First-principles data

MgCdCo2O4 [No. 160] was studied in SevenNet-l3i5 (machine-learned potential) (remark: not the ground state; without LO-TO splitting), where its highest zone-center phonon equals 560 cm⁻¹.
When unstrained MgO (periclase, Fm-3m) is measured, the static permittivity is 9.8. Within r2SCAN, MgO [P3m1] (+2.4% shear strain between [1-100] and [11-20]) is found to have a static dielectric constant of 5.7.
Within PBEsol, Mo4Ru [No. 87] is found to have a resistivity times mean free path, ρλ (along c) of 5.571 10⁻¹⁶ Ω m².
Hf2TiS2Se4 [No. 12] was studied in HSE06+D3(BJ), where its calculated band gap equals 0.86 eV.
Within HSE06, Li7TaO6 [No. 146] (ε_biax = +2.4% in the (0001) plane, all other strains zero) is found to have a calculated band gap of 5.58 eV.
Within HSE06, Al3GaN2As2 [No. 38] is found to have a volume of 15.8 Å³ per atom.
In experiments on CN (Pbca), the refractive index is 1.462 (film, at 670 nm, 100 K, two-laser interferometry). CN [Pnnm] (-1% uniaxial strain along [010]) was studied in HSE06+BSE, where its refractive index at 589 nm with excitons equals 2.273.
Within DD-PBE0, Li3POSe3 [No. 8] is found to have a calculated band gap of 3.75 eV.